Calculated properties

When Pb3(B3O7)(NO3) (Pnma) is calculated with HSE06+D3, the formation enthalpy is -1.65 eV per atom.

We ran r2SCAN, corrected for spin-orbit coupling on ytterbium phosphate (I41/amd) and found that its formation enthalpy is -3.10 eV per atom. As measured, it has a formation enthalpy of -1937 kJ/mol (powder, 298 K, oxide-melt drop solution calorimetry).

When cadmium telluromolybdate (P-421m) is calculated with r2SCAN, corrected for spin-orbit coupling, the formation enthalpy is -1.63 eV per atom.

We ran LAK on H-phase Ti2CS and found that its formation enthalpy is -1.30 eV per atom.

When Bi12GeO20 (I23) is calculated with LDA, the formation enthalpy is -1.52 eV per atom.

We ran revPBE+D3 on cubic silicon diphosphide and found that its formation enthalpy is -0.29 eV per atom.

When Ca3Ga3TaSi2O14 (P321) is calculated with LAK, the formation enthalpy is -2.94 eV per atom.

When Na2MnGe2Se6 (I4/mcm) is calculated with optB86b-vdW, the formation enthalpy is -0.56 eV per atom.

We ran r2SCAN+rVV10 on frankdicksonite (barium fluoride) and found that its formation enthalpy is -4.22 eV per atom. In experiments on it, the formation enthalpy is -286 kcal/mol (298 K).

When rhombohedral antimony triiodide is calculated with r2SCAN-L, the formation enthalpy is -0.36 eV per atom. Experimentally, it has a formation enthalpy of -0.2601 eV/atom (298 K).

When roquesite (copper indium sulfide) is calculated with BLYP, the formation enthalpy is -0.54 eV per atom. When it is measured, the formation enthalpy is -0.5744 eV/atom.

We ran GGA-PBEsol on indium(III) bromide (C2/m) and found that its formation enthalpy is -0.83 eV per atom. In the lab, InBr3 (C2/m) shows a formation enthalpy of -97.2 kcal/mol (298 K).